First-principles data

trigonal Te (P3121), interstitial F | r2SCAN+rVV10, against HSE06's band edges | donor CTL below the CB minimum: 0.32 eV | energy of the defect's acceptor level (E_VBM = 0): 0.28 eV | distance of the deepest charge transition level from the closer band edge: 0.28 eV
hexagonal tungsten carbide, (10-10) surface plane | RPBE | E_ads(O) from RPBE: -1.351 eV
CdZn3O4 (Pmn21), (210) surface plane | r2SCAN meta-GGA | specific surface energy: 1.02 J m-2
YCo3B2 (P6/mmm), (0001) surface plane, no spin | RPBE | specific surface energy: 2.17 J m-2
Mg4Ag3Tl (P4/mmm), (001) surface plane | RPBE (remark: relaxed again to a volume 8% larger than its try's) | E_ads(H) from RPBE: 0.034 eV | RPBE adsorption energy of CO: -0.38 eV | RPBE adsorption energy of H relative to that of CO: 0.42 eV
Cs2Cu2ThS4 (C2/m) | r2SCAN meta-GGA | E_form: -1.43 eV atom⁻¹
LiGaO2 (Pna21) | HSE06 hybrid DFT | calculated minimum direct band gap: 5.09 eV | density: 4.18 g cm⁻³ | ΔE vs. competing phases: -100 meV per atom; vs expt.: optical gap 5.6 eV (at an unstated temperature, on a sample made by ion exchange), density 4.187 g/cm³ (orthorhombic, point group mm2, single crystal)
TaW5 (Cmmm) | r2SCAN meta-GGA | r2SCAN-calculated fluorine adsorption energy ΔE_F: -1.608 eV
ErZnAsO (P4/nmm) | r2SCAN+rVV10 (remark: 4f moments left out) | net magnetization: 0.00 μB/atom
La2CoSb4 (P-4m2) | r2SCAN meta-GGA | E_form: -0.85 eV atom⁻¹
Sr3Fe2TeO9 (P-3m1) | r2SCAN meta-GGA | cell volume per atom: 12.3 A^3/atom
Sc5Ge2 (C2/c), (111) surface | r2SCAN meta-GGA (remark: on (111), next to Sc) | energy barrier for NH3 dissociation from the molecularly adsorbed state (r²SCAN): 0.64 eV | dissociative chemisorption energy of NH3 with fragments on neighbouring sites at the r²SCAN level: -2.57 eV | transition-state energy ETS for dissociative adsorption of NH3 (r²SCAN): -0.531 eV
Ca3Ru4Ge4 (I-43m) | r2SCAN meta-GGA | density: 6.27 g cm⁻³ | ΔE vs. competing phases: 24 meV per atom | cohesion energy: 4.83 eV atom⁻¹ | total density of states (TDOS) at EF: 0.35 per eV per atom
Dy2TeS2 (Pnma) | HSE06 hybrid DFT (remark: 4f levels left out) | calculated band gap Eg: 0.70 eV
Zr18BeC12 (Cm), no spin | r2SCAN meta-GGA | cell volume per atom: 15.5 A^3/atom
Nb2AlB6 (P6/mmm) | DFT (PBEsol) | cell volume per atom: 8.9 A^3/atom
K2(NO2)(NO3) (P-1), (11-1) surface plane | r2SCAN meta-GGA (remark: about 0.7 eV less on a face of like energy) | ionization energy (IE) calculated with a semilocal XC functional: 5.57 eV | CBM depth below vacuum (semi-local functional): 2.58 eV
Tm3Pd4Ge4 (Immm) | r2SCAN meta-GGA (remark: 4f moments left out) | net magnetization: 0.00 μB/atom
Pd3B (Pnma), (001) surface | RPBE | non-dissociative O2 adsorption energy with the RPBE functional: -0.90 eV
Ba3Ti3O6(BO3)2 (P-62m), (10-11) surface plane | r2SCAN meta-GGA (remark: may be polar) | specific surface energy: 1.22 J m-2
Ge8Se7S (P-1), orbitals: Ge S Se | r2SCAN+rVV10 | monolayer ionization potential: 5.08 eV | work function difference ΔΦ between the two faces of a free-standing layer: 0.00 eV | calculated bulk-to-monolayer band-gap widening: 0.62 eV | net magnetic moment per unit area of a freestanding monolayer: 0 μB per nm² | E_exfol: 29.7 meV/Å²
SrRh3Ge2 (P6/mmm) | r2SCAN+rVV10 | B0: 150 GPa
scandium oxide (R-3c) | a fit to the RPA's screening (on r2SCAN's bands) | inverse range of the dielectric screening: 1.46 Å⁻¹
MgTaRh2 (P4/mmm) | r2SCAN meta-GGA | net magnetization: 0.00 μB/atom
LiIrB (Fddd) | r2SCAN meta-GGA | shear modulus μ: 75 GPa | Young's modulus of elasticity: 196 GPa
Ba3SrSb2O9 (P-1), (-111) surface plane | r2SCAN meta-GGA (remark: perhaps lowered by a distortion) | specific surface energy: 1.07 J m-2
YInTe2 (R3m) | r2SCAN+rVV10 | density: 5.66 g cm⁻³ | ΔE vs. competing phases: 43 meV per atom | cohesion energy: 4.12 eV atom⁻¹
Y4Ga2O9 (P21/c) | HSE06 hybrid DFT | calculated minimum direct band gap: 5.36 eV | density: 5.06 g cm⁻³ | ΔE vs. competing phases: 21 meV per atom
ScHf5N5 (C2/m) | r2SCAN, with the LDA for the positron (remark: may be too short) | perfect-crystal positron annihilation lifetime: 106 ps
Li2Ga2TeS3 (C2) | r2SCAN+rVV10 | density: 3.58 g cm⁻³ | ΔE vs. competing phases: 25 meV per atom | cohesion energy: 3.68 eV atom⁻¹
Rb2PtC2 (P-3m1) | r2SCAN meta-GGA | calculated band gap Eg: 1.24 eV
monoclinic strontium metaniobate, (001) surface plane | r2SCAN meta-GGA | H2 adsorption energy ΔE_ads in the molecular state from r2SCAN: -0.11 eV